Calculated properties

* SrNi2Cu3 [P6/mmm]: LAK volume per atom 15.8 A^3/atom
* Bi1 Pb2 Sr1 [P4/mmm], -1.6% biaxial strain in the (110) plane: PET-OMat-S (machine-learned potential) volume per atom 32.2 A^3/atom
* Ba2 Ni1 O6 Se1 [Fm3̄m]: GAM (remark: not the ground state) volume per atom 13.4 A^3/atom
* La1 Sc2 Zn1 [P4mm]: PET-OMat-S (machine-learned potential) volume per atom 25.3 A^3/atom
* Pt4 Ti3 [I4/mmm]: DFT (r2SCAN) volume per atom 15.9 A^3/atom
* rock-salt lanthanum phosphide [Fm3̄m]: DFT (r2SCAN) volume per atom 27.9 A^3/atom [lab value: volume 27.18 Å³/atom (diffraction)]
* Be1 F1 H1 [I2₁2₁2₁], -3% biaxial strain in the (100) plane: DFT (r2SCAN) volume per atom 9.8 A^3/atom
* Al2 As2 In1 P1 [I4̄m2]: DFT-LDA volume per atom 23.0 A^3/atom
* Ge2Si [P-3m1], +1.5% biaxial strain in the (0001) plane: MS2 volume per atom 22.4 A^3/atom
* Ca3WO6 [C2/m]: DFT-LDA volume per atom 12.6 A^3/atom [lab value: Ca3WO6 (P21/c): volume 12.91 Å³/atom (diffraction)]
* Cs2 S1 Se4 Te1 V2 [P1]: rev-vdW-DF2 volume per atom 31.4 A^3/atom
* Al1 B2 Ga1 P4 [Pm], -1.6% biaxial strain in the (100) plane: hybrid DFT (HSE06) volume per atom 15.5 A^3/atom
* Al1 Fe6 Ga1 Ge4 [Immm]: SevenNet-l3i5 (machine-learned potential) volume per atom 14.6 A^3/atom
* Nb1 O6 Pb2 Ti1 [P4/mmm], +1% biaxial strain in the (001) plane: hybrid DFT (HSE06) volume per atom 12.8 A^3/atom
* O1 S5 Sr1 Ta2 [Cm], -1% uniaxial strain along [001]: r²SCAN+rVV10 volume per atom 21.8 A^3/atom
* Cu2 Ti1 Zr3 [P4mm]: DFT (PBEsol) volume per atom 17.7 A^3/atom